Within DFT (r2SCAN), a random solid solution of Mo1.5V1.5Ge in Pm-3n is found to have a cell volume per atom of 14.1 A^3/atom.
Within DFT (r2SCAN), orthorhombic Mg2Pt5Ga in Pbam is found to have a cell volume per atom of 15.0 A^3/atom.
A random alloy of Ag3Sn0.5Sb0.5 in Pmmn was studied in DFT (r2SCAN), where its cell volume per atom equals 19.1 A^3/atom.
Within DFT (r2SCAN), a random solid solution of (Y0.75Gd0.25)2O3 in Ia-3 is found to have a cell volume per atom of 15.1 A^3/atom.
Within DFT (r2SCAN), c-Zr3N4 in I-43d is found to have a cell volume per atom of 11.1 A^3/atom. When Zr3N4 (I-43d) is measured, the volume is 10.94 Å³/atom (diffraction).
Within r2SCAN+U, hexagonal BaFe4O7 in P63/m is found to have a cell volume per atom of 13.3 A^3/atom. In the lab, it shows a volume of 13.27 Å³/atom (diffraction).
orthorhombic Ca3Si2O7 in Ima2 was studied in DFT (r2SCAN), where its cell volume per atom equals 13.3 A^3/atom. In experiments on it, the volume is 13.35 Å³/atom (diffraction).
Within DFT (r2SCAN), hexagonal Nb4VS8 in P63/mmc is found to have a cell volume per atom of 18.2 A^3/atom.
Within r2SCAN+rVV10, a random solid solution of Mo0.967Si0.033Te2 in P63/mmc is found to have a cell volume per atom of 25.8 A^3/atom.
cubic Sr2NiO4 in Fd-3m was studied in r2SCAN+U, where its cell volume per atom equals 15.3 A^3/atom.
Within DFT (r2SCAN), a random solid solution of La3Ir0.375Ta0.625O7 in Cmcm is found to have a cell volume per atom of 14.9 A^3/atom.
A random solid solution of CaGeSn (Sn fraction 0.767) in Cmcm was studied in DFT (r2SCAN), where its cell volume per atom equals 29.0 A^3/atom.